First-principles data

vdW-DF-cx predicts that Pd₂Si (space group P6₃/mmc) (lattice fixed to that of Ni₂Si) has a density of states within about 0.2 eV of the Fermi level of 0.315 states/eV per atom.

SevenNet-0 (machine-learned potential) gives ordered TaAs₀.₅P₀.₅ (space group P6̄m2) (uniaxial strain ε = +1% along [112̄0]) a lowest optical phonon at the zone centre (negative if imaginary) of 106.6 cm⁻¹.

DFT-PBE predicts that ordered KCl₀.₅Br₀.₅ (space group R3̄m) (uniaxial strain ε = -1.5% along [112̄0]) has a volume of 34.4 Å³ per atom.

DFT-PBEsol predicts that layered perovskite TiLaKO₄ (at 2.5 gigapascals) has a lowest optical phonon at the zone centre (negative if imaginary) of 63.99 cm⁻¹, a mean electronic relative permittivity of 4.590, a long-wavelength refractive index (mean over directions) of 2.142 and a birefringence (extraordinary less ordinary index) of -0.125.

DFT-r2SCAN predicts that hcp Lu ((0001)-plane biaxial strain: +2%) has a lattice constant a of 3.578 Å, a lattice constant c of 5.425 Å, a density of 9.661 g/cm³, a mean distance to the nearest neighbour of 3.409 Å, a shortest distance from Lu to its first shell of neighbours of 3.409 Å and a longest distance from Lu to its first shell of neighbours of 3.578 Å. When unstrained Lu (P63/mmc) is measured, a = 3.5, c = 5.5 Å (293 K) and the density is 9.841 g/cm³ (293 K, given as specific gravity).

DFT-r2SCAN gives Fe6NbPb4O16 (space group C2) a net magnetic moment of 0.00 μB per atom.

DFT (LDA) gives MgGe₂O₄ (space group Imma) a formation energy of -2.14 eV per atom.

PET-OMAD-S (machine-learned potential) gives Al₄PAs₂Sb (space group Pm) ((010) biaxial strain, ε_∥ = -2.25%, ε_⊥ = 0) an energy relative to the unstrained cell of 12.29 meV/atom and a mean in-plane stress, positive in tension of -3.860 GPa.

DFT (LDA) gives Co₂Pd (space group P3̄m1) a density of states within about 0.2 eV of the Fermi level of 0.902 states/eV per atom, a mean Fermi velocity of 3.670 10⁵ m/s, a spin polarisation near the Fermi level of -61.07 % and a largest spin moment on one atom of 1.833 μB.

HSE03 gives kieserite (MgH₂SO₅) a theoretical band gap of 7.36 eV.

HSE03 gives ordered AlP₀.₅As₀.₅ (space group P4̄m2) a theoretical band gap of 1.76 eV.

SCC-DFTB (tight binding) predicts that 4H-Ag (relaxed from P63/mmc) has a volume of 19.3 Å³ per atom. As measured, Ag (P63/mmc) has a volume of 18.04 Å³/atom (diffraction).

rev-vdW-DF2 gives CdPbSe₂ (space group Pmn2₁) a volume of 27.4 Å³ per atom.

DFT-PBE predicts that ordered W₀.₇₅Mo₀.₂₅O₃ (space group P4) (uniaxial strain ε = -3% along [001]) has a hole mass (harmonic mean over directions) of 2.574 m_e, an energy relative to the unstrained cell of 6.136 meV/atom and a uniaxial stress, positive in tension of -4.932 GPa.

r²SCAN0 gives cubic ZrSrO₃ a theoretical band gap of 6.07 eV.

revPBE predicts that wurtzite ZnS (space group P63mc) (-0.8% biaxial strain in the (0001) plane) has an energy relative to the unstrained cell of 0.988 meV/atom and a mean in-plane stress, positive in tension of -1.065 GPa.

AM05 gives NbMoCo4 (space group F-43m) a theoretical band gap of 0.00 eV.

DFT-PBEsol predicts that Au₂Ni₅ (space group C2/m) has a density of states within about 0.2 eV of the Fermi level of 1.773 states/eV per atom, a spin polarisation near the Fermi level of -78.47 % and a largest spin moment on one atom of 0.564 μB.

DFT-PBEsol predicts that Ti₂HfSr₃O₉ (space group P3̄m1) has a mean electron effective mass of 0.59 electron masses.

RPBE gives AlGaCu₂O₄ (space group P3̄m1) (remark: doubtful) a hole mass (harmonic mean over directions) of 2.104 m_e.

r²SCAN+rVV10 predicts that Al3B5N8 (space group Amm2) has a formation energy of -1.06 eV per atom.

DFT-PBEsol gives TaMnB4 (space group R3m) (+2% biaxial strain in the (0001) plane, other dimensions held) a density of states within about 0.2 eV of the Fermi level of 0.403 states/eV per atom, a spin polarisation near the Fermi level of 16.45 %, a largest spin moment on one atom of 1.456 μB, an energy relative to the unstrained cell of 12.41 meV/atom and a mean in-plane stress, positive in tension of 11.98 GPa.

PET-OMAD-S+D3(BJ) (machine-learned potential) predicts that NaKGeAs₂ (space group Ima2) ((001)-plane biaxial strain: -1%) has a volume of 25.7 Å³ per atom.

GFN1-xTB (tight binding) gives an isolated sheet of ordered PtS₀.₅Se₁.₅ (under an in-plane biaxial strain of +4.8%) an energy relative to the unstrained cell of 38.57 meV/atom and a mean in-plane stress, positive in tension of 3.041 N/m.

DFT-PBE gives In₄N₃Cl₃ (space group Cm) ((001)-plane biaxial strain: -0.5%) an energy relative to the unstrained cell of 0.225 meV/atom and a mean in-plane stress, positive in tension of -0.329 GPa.

MACE-MPA-0 (machine-learned potential) gives ordered Zr₀.₅Ti₀.₅N (space group P4/mmm) ((100)-plane biaxial strain: +2.25%) a volume of 11.4 Å³ per atom.

DFT-PBE gives CuAuCsCl₃ (space group Ama2) a mean electron effective mass of 1.12 electron masses.

PBE+D3 gives B2 ZnAg a density of states within about 0.2 eV of the Fermi level of 0.250 states/eV per atom and a mean Fermi velocity of 14.05 10⁵ m/s.

DFT-PBEsol gives Mo2TiN3 (space group P-6m2) a bulk modulus of 347 GPa.

PET-MAD-S 1.6 (machine-learned potential) gives ordered In₀.₇₅Ga₀.₂₅P (space group Cm) ((100)-plane biaxial strain: +0.5%) an energy relative to the unstrained cell of 0.598 meV/atom and a mean in-plane stress, positive in tension of 0.756 GPa.

SevenNet-l3i5 (machine-learned potential) predicts that Hg5STe4 (space group R3m) has a lowest optical phonon at the zone centre (negative if imaginary) of 13.72 cm⁻¹.

DFT (LDA) predicts that Ga2ScN3 (space group P63mc) has a hole mass (harmonic mean over directions) of 0.629 m_e.